Simulation summary

Formula  Space group  System  Functional  Cell volume per atom [Å³/atom]  experimental value
ordered Hf0.5Zr0.5Mo2  F-43m  -2% axial strain in the [001] direction  GGA-PBE  18.1  -
MnCoNi2  Pmmm  -  GGA-PBE  11.2  -
silicon dioxide (SiO2)  C2/m  -  non-SCC DFTB (tight binding)  8.7  SiO2 (P3121): volume = 12.58 Å³/atom (diffraction)
MoGeSi  Cmcm  under biaxial strain of -1% in the (010) plane  PET-MAD-S 1.6 (machine-learned potential)  13.9  -
MnFe2Ni2  I4mm  +1% uniaxial strain along [001]  SevenNet-l3i5 (machine-learned potential)  10.7  -
wurtzite indium(III) antimonide  -  -  AM05  35.4  InSb (F-43m): volume = 34.12 Å³/atom (diffraction)
Mg2Cd4Se3Te3  P3m1  -1.6% axial strain in the [11-20] direction  MACE-MPA-0+D3(BJ) (machine-learned potential)  31.0  -
lanthanum gallium oxide (LaGaO3)  Imma  -0.75% axial strain in the [001] direction  GGA-PBE  12.2  unstrained LaGaO3 (Pnma): volume = 11.78 Å³/atom (diffraction)